Task: estimate the DFT-r2SCAN result for Lu₂Au₃Al₅ (No. 36).
Answer: volume 18.4 Å³ per atom

Task: estimate the DFT-r2SCAN result for BaAg₉ (No. 162).
Answer: volume 22.6 Å³ per atom

Q: What does r2SCAN+rVV10 give for lithium niobite (No. 160)?
A: The volume is 9.5 Å³ per atom.
As measured, LiNbO2 (P63/mmc) has a volume of 9.66 Å³/atom (diffraction).

Q: What does r2SCAN+rVV10 give for Ca2BiMnSe4 (P4/mmm)?
A: The volume is 25.4 Å³ per atom.

Task: estimate the DFT-r2SCAN result for Li₂CaO₂ (No. 164).
Answer: volume 10.4 Å³ per atom

Q: What does DFT-r2SCAN give for KRh₂As₂ (No. 139)?
A: The volume is 21.4 Å³ per atom.

Task: estimate the r2SCAN+U result for Ca₃Cu₂O₅ (No. 71).
Answer: volume 12.1 Å³ per atom

Task: estimate the DFT-r2SCAN result for Lu₂MoO₆ (No. 150).
Answer: volume 12.8 Å³ per atom

Q: What does DFT-r2SCAN give for La₃Bi (No. 221)?
A: The volume is 32.5 Å³ per atom.

Task: estimate the DFT-r2SCAN result for Li₄Ca₃O₅ (No. 166).
Answer: volume 11.0 Å³ per atom

Task: estimate the DFT-r2SCAN result for Re₂IrAl₃Ge₂ (No. 99).
Answer: volume 14.2 Å³ per atom

Task: estimate the DFT-r2SCAN result for Mg₂AlTaN₄ (No. 7).
Answer: volume 12.4 Å³ per atom

Q: What does rev-vdW-DF2 give for KBi(CO₃)₂ (No. 4)?
A: The volume is 13.4 Å³ per atom.

Task: estimate the DFT-r2SCAN result for Cu₃In₉Se₁₄ (No. 1).
Answer: volume 28.3 Å³ per atom

Task: estimate the r2SCAN+rVV10 result for Rb2Mn3S4 (Ibam).
Answer: volume 24.0 Å³ per atom

Q: What does DFT-r2SCAN give for Mg₁₀Cr₃S₁₃ (No. 146)?
A: The volume is 17.2 Å³ per atom.

Task: estimate the DFT-r2SCAN result for SrCdO₂ (No. 59).
Answer: volume 14.9 Å³ per atom

Task: estimate the DFT-r2SCAN result for Na2BiSbSe4 (C2).
Answer: volume 27.3 Å³ per atom

Q: What does DFT-r2SCAN give for HgAs₂ (No. 164)?
A: The volume is 28.4 Å³ per atom.

Q: What does r2SCAN0 give for CaHgO2 (Cmcm)?
A: The volume is 20.7 Å³ per atom.

Task: estimate the DFT-r2SCAN result for VIrGe (F-43m).
Answer: volume 16.3 Å³ per atom

Q: What does DFT-r2SCAN give for K₄In₄Ge₁₉ (No. 218)?
A: The volume is 24.8 Å³ per atom.

Task: estimate the DFT-r2SCAN result for Fe₃CoAs₄ (No. 6).
Answer: volume 13.9 Å³ per atom

Task: estimate the DFT-r2SCAN result for KNiIr₂S₆ (No. 162).
Answer: volume 23.8 Å³ per atom